antifluorite Li2Se [Fm-3m] by GGA-PBEsol → ρ 2.933 g/cm^3, mean nearest-neighbour distance 2.575 Å, unit-cell parameter a 5.946 Å, average distance between Se and its 8 nearest neighbours 2.575 Å [experiment: density 2.91 g/cm³, a = 6.002 Å (antifluorite)]
Cu3In2GaO6 [C2/m] by GGA-PBEsol → ρ 6.378 g/cm^3, mean nearest-neighbour distance 1.904 Å, unit-cell parameter a 5.533 Å, lattice constant b 9.592 Å, cell parameter along the c axis 6.044 Å, β angle of the conventional unit cell 108.0 deg
antifluorite K$_{2}$Se by GGA-PBEsol → ρ 2.392 g/cm^3, mean nearest-neighbour distance 3.284 Å, unit-cell parameter a 7.585 Å, mean K-site bond distance (CN = 4) 3.284 Å [experiment: density 2.29 g/cm³, a = 7.68 Å (fluorite, X-ray diffraction)]
trigonal ScAlN$_{2}$ [P3m1, No. 156] by GGA-PBEsol → ρ 3.396 g/cm^3, mean nearest-neighbour distance 1.939 Å, unit-cell parameter a 3.326 Å, cell parameter along the c axis 5.102 Å, mean Sc-site bond distance (CN = 4) 2.045 Å
L21 ScCu$_{2}$Ga by GGA-PBEsol → ρ 7.069 g/cm^3, mean nearest-neighbour distance 2.642 Å, unit-cell parameter a 6.102 Å, mean Cu-site bond distance (CN = 8) 2.642 Å [experiment: a = 6.158 Å (diffraction)]
ScZnSb [F-43m] by GGA-PBEsol → ρ 5.919 g/cm^3, mean nearest-neighbour distance 2.765 Å, unit-cell parameter a 6.386 Å, mean Zn-site bond distance (CN = 8) 2.765 Å
tetragonal HfSiSe [P4/nmm, No. 129] by GGA-PBEsol → ρ 8.996 g/cm^3, mean nearest-neighbour distance 2.661 Å, unit-cell parameter a 3.578 Å, cell parameter along the c axis 8.236 Å, mean Se-site bond distance (CN = 5) 2.782 Å [experiment: density 8.65 g/cm³ (tetragonal, X-ray density), a = 3.63, c = 8.32 Å (diffraction)]
cubic HfTi$_{3}$N$_{4}$ [Pm-3m, No. 221] by GGA-PBEsol → ρ 7.917 g/cm^3, mean nearest-neighbour distance 2.148 Å, unit-cell parameter a 4.296 Å, average distance between Ti and its 6 nearest neighbours 2.148 Å, average distance between Hf and its 6 nearest neighbours 2.148 Å
rock-salt LaS [Fm-3m], -2.4% biaxial strain in the (001) plane by GGA-PBEsol → ρ 6.061 g/cm^3, mean nearest-neighbour distance 2.833 Å, minimum distance from S to its nearest neighbors 2.833 Å, maximum distance from S to its first-shell neighbors 2.917 Å, lattice strain Δd/d$_{0}$ of the (001) planes 0.502 % [experiment: unstrained LaS (cubic, Fm-3m): density 5.61 g/cm³ (298 K)]
rock-salt MgS [Fm-3m], +3% uniaxial strain along [110] by GGA-PBEsol → ρ 2.648 g/cm^3, mean nearest-neighbour distance 2.573 Å, minimum distance from S to its nearest neighbors 2.573 Å, maximum distance from S to its first-shell neighbors 2.621 Å, average lateral strain -0.631 % [experiment: unstrained MgS (Fm-3m): density 2.68 g/cm³ (pycnometry)]
L12 Ag$_{3}$In, -1% equibiaxial strain in (001) by GGA-PBEsol (remark: doubtful: the k-mesh, or the interpolation on it, may be too coarse) → ρ 10.24 g/cm^3, maximum distance from In to its first-shell neighbors 2.946 Å, lattice strain Δd/d$_{0}$ of the (001) planes 2.213 %
tetragonal AgMo$_{3}$ [P4/mmm, No. 123] by GGA-PBEsol → ρ 10.45 g/cm^3, mean nearest-neighbour distance 2.708 Å, unit-cell parameter a 3.263 Å, cell parameter along the c axis 5.909 Å, mean Ag-site bond distance (CN = 8) 2.809 Å
hexagonal RuCu [P-6m2, No. 187] by GGA-PBEsol → ρ 10.81 g/cm^3, mean nearest-neighbour distance 2.607 Å, unit-cell parameter a 2.607 Å, cell parameter along the c axis 4.298 Å, mean Cu-site bond distance (CN = 12) 2.615 Å
hexagonal TiWRuC [P-6m2, No. 187] by r²SCAN → ρ 11.34 g/cm^3, mean nearest-neighbour distance 2.256 Å, unit-cell parameter a 2.959 Å, cell parameter along the c axis 13.32 Å, mean Ti-site bond distance (CN = 3) 2.103 Å
zincblende ZnS, uniaxial strain ∥ [001]: +3% by GGA-PBEsol → ρ 4.175 g/cm^3, mean nearest-neighbour distance 2.327 Å, minimum distance from S to its nearest neighbors 2.327 Å, maximum distance from S to its first-shell neighbors 2.327 Å, average lateral strain -1.100 % [experiment: unstrained ZnS (sphalerite, F-43m): density 4 g/cm³ (specific gravity)]
tetragonal Hf$_{2}$Au [I4/mmm, No. 139] by GGA-PBEsol → ρ 15.46 g/cm^3, mean nearest-neighbour distance 2.941 Å, unit-cell parameter a 3.210 Å, cell parameter along the c axis 11.55 Å, mean Au-site bond distance (CN = 12) 3.031 Å [experiment: a = 3.231, c = 11.606 Å (diffraction)]
cubic Co$_{3}$RuAl$_{4}$ [Im-3m, No. 229] by GGA-PBEsol → ρ 6.785 g/cm^3, mean nearest-neighbour distance 2.484 Å, unit-cell parameter a 5.737 Å, average distance between Ru and its 8 nearest neighbours 2.484 Å, average distance between Co and its 8 nearest neighbours 2.484 Å
cubic CdSe [Fm-3m, No. 225] by r²SCAN → ρ 6.897 g/cm^3, mean nearest-neighbour distance 2.845 Å, unit-cell parameter a 5.691 Å, minimum distance from Cd to any other atom 2.845 Å [experiment: CdSe (P63mc): density 5.74 g/cm³ (300 K)]
K4Li4Te3S [I4mm] by GGA-PBEsol → ρ 3.038 g/cm^3, mean nearest-neighbour distance 2.884 Å, unit-cell parameter a 6.613 Å, cell parameter along the c axis 14.97 Å, average distance between Te and its 4 nearest neighbours 2.837 Å, average distance between S and its 4 nearest neighbours 2.502 Å
Pt [Fm-3m], +1.2% biaxial strain in the (001) plane by GGA-PBEsol → ρ 21.39 g/cm^3, mean nearest-neighbour distance 2.764 Å, minimum distance from Pt to its nearest neighbors 2.764 Å, maximum distance from Pt to its first-shell neighbors 2.804 Å, lattice strain Δd/d$_{0}$ of the (001) planes -1.661 % [experiment: unstrained Pt (Fm-3m): density 21.4 g/cm³ (at STP)]
tetragonal ScCu$_{2}$Si$_{2}$ [I4/mmm, No. 139] by GGA-PBEsol → ρ 5.305 g/cm^3, mean nearest-neighbour distance 2.421 Å, unit-cell parameter a 3.777 Å, cell parameter along the c axis 10.01 Å, mean Sc-site bond distance (CN = 16) 3.019 Å
trigonal MgCdHgS$_{3}$ [P3m1, No. 156] by GGA-PBEsol → ρ 4.947 g/cm^3, mean nearest-neighbour distance 2.491 Å, unit-cell parameter a 4.104 Å, cell parameter along the c axis 9.975 Å, mean Hg-site bond distance (CN = 4) 2.540 Å
rocksalt PbTe by GGA-PBEsol → ρ 8.318 g/cm^3, mean nearest-neighbour distance 3.221 Å, unit-cell parameter a 6.442 Å, mean Pb-site bond distance (CN = 6) 3.221 Å [experiment: density 8.2 g/cm³ (altaite, specific gravity), a = 6.462 Å (cubic, 299 K)]
InP, +2% equibiaxial strain in (110) by GGA-PBEsol → ρ 4.637 g/cm^3, mean nearest-neighbour distance 2.560 Å, minimum distance from P to its nearest neighbors 2.560 Å, maximum distance from P to its first-shell neighbors 2.580 Å, lattice strain Δd/d$_{0}$ of the (110) planes -1.330 % [experiment: unstrained InP (F-43m): density 4.8 g/cm³ (given as specific gravity)]
MgZnTe2 [P3m1] by GGA-PBEsol → ρ 4.673 g/cm^3, mean nearest-neighbour distance 2.672 Å, unit-cell parameter a 4.402 Å, cell parameter along the c axis 7.304 Å, mean Te-site bond distance (CN = 4) 2.711 Å
cuprite (Cu$_{2}$O), -0.5% equibiaxial strain in (001) by GGA-PBEsol → ρ 6.276 g/cm^3, mean nearest-neighbour distance 1.832 Å, minimum distance from O to its nearest neighbors 1.832 Å, maximum distance from O to its first-shell neighbors 1.832 Å, lattice strain Δd/d$_{0}$ of the (001) planes 0.897 % [experiment: unstrained Cu2O (cubic, Pn-3m): density 6 g/cm³ (298 K)]
D022 TiAl$_{3}$ by GGA-PBEsol → ρ 3.434 g/cm^3, mean nearest-neighbour distance 2.700 Å, unit-cell parameter a 3.818 Å, cell parameter along the c axis 8.547 Å, mean Ti-site bond distance (CN = 12) 2.810 Å [experiment: density 3.45 g/cm³ (D0_22), a = 3.849 Å (tetragonal)]
trigonal IrCuAl [P3m1, No. 156] by GGA-PBEsol → ρ 11.69 g/cm^3, mean nearest-neighbour distance 2.539 Å, unit-cell parameter a 2.758 Å, cell parameter along the c axis 6.097 Å, mean Ir-site bond distance (CN = 12) 2.682 Å
gamma-Mg$_{2}$SiO$_{4}$, uniaxial strain ∥ [001]: +0.8% by GGA-PBEsol → ρ 3.533 g/cm^3, mean nearest-neighbour distance 1.785 Å, minimum distance from Si to its nearest neighbors 1.674 Å, maximum distance from Si to its first-shell neighbors 1.674 Å, average lateral strain -0.201 % [experiment: unstrained Mg2SiO4 (ringwoodite, Fd-3m): density 3.56 g/cm³ (calculated (X-ray) density, Mg end-member)]
trigonal InAuPtSn [P3m1, No. 156] by GGA-PBEsol → ρ 12.38 g/cm^3, mean nearest-neighbour distance 2.726 Å, unit-cell parameter a 4.229 Å, cell parameter along the c axis 5.419 Å, mean Pt-site bond distance (CN = 8) 2.735 Å
cubic Ba$_{3}$Sr [Fm-3m, No. 225] by GGA-PBEsol → ρ 3.683 g/cm^3, mean nearest-neighbour distance 4.182 Å, unit-cell parameter a 9.659 Å, average distance between Ba and its 8 nearest neighbours 4.182 Å, average distance between Sr and its 8 nearest neighbours 4.182 Å
PtRu3 [P-6m2] by GGA-PBEsol → ρ 15.02 g/cm^3, mean nearest-neighbour distance 2.618 Å, unit-cell parameter a 2.709 Å, cell parameter along the c axis 8.670 Å, mean Pt-site bond distance (CN = 12) 2.734 Å